When LaS (Fm-3m) is measured, the volume is 25.08 Å³/atom (diffraction). RPBE predicts that B1 LaS has an average volume per atom of 26.1 Å3/atom.